Calculated properties

Formula	Symmetry	Case	Method	Remark	Result	measured
C2Cl4N3P	Cmcm	at 2 GPa	HSE06+D3(BJ)	-	lowest Γ-point phonon frequency excluding acoustic modes (imaginary reported as negative) 41.02 cm^-1	-
Ni3Cu2Zn3	Immm	-3% biaxial strain in the (001) plane	r²SCAN	-	distance from nickel to the furthest atom in its first coordination sphere 2.954 Å; strain perpendicular to the (001) plane 1.991 %	-
TiPt₈	No. 139	-1% strain applied along the [110] axis	PBEsol	-	V/N 15 Å3/atom	unstrained TiPt8 (I4/mmm): volume 14.96 Å³/atom (diffraction)
CuAl₈	No. 139	-	PET-OMat-S (machine-learned potential)	-	lowest Γ-point phonon frequency excluding acoustic modes (imaginary reported as negative) 66.92 cm^-1	-
Al₈Ge	No. 139	-	HSE06	-	incompressibility 79 GPa	-
Cd₃Be₂Te₅	No. 44	-	PBEsol+D3(BJ)	-	CBM effective mass 0.11 mₑ	-
Nb₂Ti₄Mo₃	No. 164	-	SevenNet-0 (machine-learned potential)	doubtful: it relaxed to a cell whose proportions differ from the given one's by over 8%	isotropic shear modulus μ (Hill approximation) 23.75 GPa; polycrystalline Young's modulus (Hill) 68.17 GPa; elastic stiffness c11 203.7 GPa; elastic stiffness c12 157.7 GPa; elastic stiffness c13 159.5 GPa; elastic stiffness c33 215.1 GPa	-
BaPd₄O₈	No. 166	-	r²SCAN-L	doubtful: a missing or small moment may come from starting with too little spin, or none	DOS within ~0.4 eV of E_F 0.830 states/eV per atom	-
Sn₂HgC₃N₆	No. 12	-	WC	-	hole conductivity effective mass (directional harmonic mean) 0.874 mₑ	-
Sr₂MnTaO₆	No. 225	-	WC	doubtful: it includes the strain energy of another functional's geometry	ΔH_f -2.9 eV atom⁻¹	-
In₂Al₃AsSb₄	No. 8	-	rSCAN	doubtful: it includes the strain energy of another functional's geometry	ΔH_f -0.3 eV atom⁻¹	-
Pb₂HfZrO₆	No. 225	-	HSE06	doubtful: it includes the strain energy of another functional's geometry	ΔH_f -2.5 eV atom⁻¹	-
Co₄AgAl₅	No. 123	-	PBEsol+SOC	doubtful	DOS within ~0.2 eV of E_F 0.507 states/eV per atom	-
Ge₄SeTe₃	No. 6	under 2 GPa pressure	evGW0@r²SCAN	-	calculated lowest direct band-gap energy E_dir 0.402 eV	-
K₂TaCl₆ (potassium hexachlorotantalate(IV))	No. 225	-	LDA	-	V/N 24 Å3/atom	volume 27.72 Å³/atom (293 K, diffraction)
In₂GaTe₂S	No. 99	under 3 GPa pressure	r²SCAN+D3(BJ)	-	relative volume variation -7.717 %	-
Ca₂USb₂O₁₀	No. 12	-	HSE06	-	V/N 14 Å3/atom	-
HfZr₂Ni₄Ge₄	No. 71	+1% strain applied along the [100] axis	vdW-DF2	-	DOS within ~0.4 eV of E_F 0.446 states/eV per atom	-
YMn₃Al₃GaO₁₂	No. 148	uud state	AM05	-	calculated band gap 1.9 eV	-
Mn2Rh3P	P-3m1	-	PET-OMat-S (machine-learned potential)	-	isotropic shear modulus μ (Hill approximation) 24.09 GPa; polycrystalline Young's modulus (Hill) 68.92 GPa; elastic stiffness c11 216.1 GPa; elastic stiffness c12 167.3 GPa; elastic stiffness c13 115.7 GPa; elastic stiffness c33 258.9 GPa	-
Mg5Se4Te	I4/m	-	r²SCAN	-	ΔH_f -1.3 eV atom⁻¹	-
Au₆Si	No. 166	-	SevenNet-l3i5 (machine-learned potential)	-	lowest Γ-point phonon frequency excluding acoustic modes (imaginary reported as negative) -74.05 cm^-1	-
GeHF3	P63	at 8 GPa	r²SCANh	-	calculated lowest direct band-gap energy E_dir 8.545 eV	-
chalcopyrite CuInS2	I-42d	at 6 GPa	r²SCAN	-	calculated band gap 0.6 eV	CuInS2 (chalcopyrite, I-42d) at ambient pressure: band gap 1.53 eV
Mg₂LaTaO₆	No. 148	-	r²SCAN	doubtful: two programs disagree under PBEsol	CBM effective mass 1.57 mₑ	-
orthorhombic neodymium gallate	-	(001) biaxial strain, ε = +3%	LAK	-	net spin moment 0.6 μB per atom	-
Mn₅In	No. 65	-	r²SCAN	doubtful: it relaxed to a cell whose proportions differ from the given one's by over 8%	net spin moment 3.1 μB per atom	-
Rb3ReO4	Imm2	-	MACE-MPA-0+D3(BJ) (machine-learned potential)	without LO-TO splitting	highest optical phonon frequency at Γ 823 cm^-1	-
PbMgSn₃Se₂Te₃	No. 38	(001) biaxial strain, ε = -1%	PBEsol	-	V/N 28 Å3/atom	-
WAlSe₄	No. 65	-	PET-MAD-S 1.6 (machine-learned potential)	-	V/N 22 Å3/atom	-
Na₂AlNiO₄	No. 10	under 4 GPa pressure	MGGAC	not the ground state	largest atomic spin magnetic moment 0.932 Bohr magnetons	-
PbMgSSe	No. 8	-	HSE06	-	calculated band gap 1.3 eV	-